Calculated properties

formula	space group	functional	result	experimental value
yttrium orthotantalate (YTaO4)	#115	DFT-PBEsol	volume 11.2 Å³ per atom	YTaO4 (P2/c): volume = 12.22 Å³/atom (diffraction)
AlBiRh4Zr2	#166	PET-OMAD-S (machine-learned potential)	bulk modulus 148 GPa	-
BiVO4	P-4m2	DFT-PBE	volume 12.4 Å³ per atom	BiVO4 (Pbcn): volume = 13.51 Å³/atom (diffraction)
Co2NiPd	#25	vdW-DF-C09	formation energy 0.08 eV per atom	-